Calculations on the (110) surface of cubic SrF2 (Fm-3m) (4.1 Å film) with DFT (PBE) (remark: doubtful) yield a calculated lowest direct bandgap of 6.434 eV. With DFT (PBEsol), we obtain for the (11-20) InGaAl2N4 surface (P3m1) (film 6.5 angstroms in thickness) a calculated lowest direct bandgap of 1.406 eV. Calculations on the (010) surface of CdHg2Te3 (Imm2) (20.7 Å film) with HSE06+D3(BJ) yield a calculated lowest direct bandgap of 0.986 eV. Calculations on a sheet of SrH4O3 (Pmc21) (1 layer) with revPBE+D3(BJ) yield a calculated lowest direct bandgap of 5.052 eV. Calculations on NaBiSSe (R3m) with DFT (PBE) yield a calculated lowest direct bandgap of 1.477 eV. With WC, we obtain for the (10-10) lonsdaleite Ge surface (H-terminated 10.4 Å slab) a calculated lowest direct bandgap of 0.857 eV. Calculations on the (010) surface of GaAlAs2 (Cm) (10.0 Å film) with HSE06@PBE yield a calculated lowest direct bandgap of 2.283 eV. Calculations on W3MoS7Te (Cm) with r2SCAN+D3(BJ) yield a calculated lowest direct bandgap of 1.655 eV. Calculations on Zn2SeTe (R3m) with PBE0@PBE yield a calculated lowest direct bandgap of 1.986 eV. Experimentally, ZnSe0.5Te0.5 (alloy, F-43m) has a band gap of 2.3 eV. With DFT (PBE), we obtain for the (010) Al3PAsSb surface (Cm) (film 8.2 angstroms in thickness) a calculated lowest direct bandgap of 1.264 eV. With HSEsol, we obtain for a two-dimensional structure of WSTe (P63mc) (2-layer) a calculated lowest direct bandgap of 1.042 eV. Calculations on the (10-10) wurtzite CdTe surface (P63mc) (film 16.1 angstroms in thickness) with WC yield a calculated lowest direct bandgap of 0.997 eV. Experimentally, CdTe (P63mc) has a band gap of 1.47 eV (film, UV-Vis absorption). With HSE06@PBE, we obtain for the (11-20) ordered Ga0.5Al0.5N surface (P3m1) (film 9.5 angstroms in thickness) a calculated lowest direct bandgap of 3.485 eV. With HSE06+D3(BJ), we obtain for wurtzite AlN (P63mc) a calculated lowest direct bandgap of 5.487 eV. Experimentally, AlN (P63mc) has a band gap of 6.2 eV (2H, 300 K). With r2SCAN+D4, we obtain for a sheet of Sb2Se3 (Pnma) (3 layers) a calculated lowest direct bandgap of 1.079 eV. Experimentally, bulk Sb2Se3 (orthorhombic, Pnma) has a smallest direct gap of 1.17 eV (298 K). With GLLB-SC, we obtain for a two-dimensional structure of ordered WS1.5Se0.5 (Cm) (2-layer) a calculated lowest direct bandgap of 2.257 eV.